DFT results

Formula & Space group & Theory & Remark & Result & experimental value \\
\hline
Na$_{3}$Ba$_{2}$Si$_{2}$ & C2/m & r2SCAN & the magnetic order is undecided & total magnetic moment per atom 0.04 Bohr magnetons per atom & - \\
Ba5Nb4O15 & P-3m1 & HSEsol & - & calculated direct band gap 4.26 eV; calculated band gap with SOC 4.20 eV; D$_{calc}$ 6.46 g/cc; decomposition energy (negative if stable) -41 meV/atom & smallest direct gap = 3.9 eV (powder, diffuse reflectance), band gap = 3.59 eV (powder, UV-vis diffuse reflectance) \\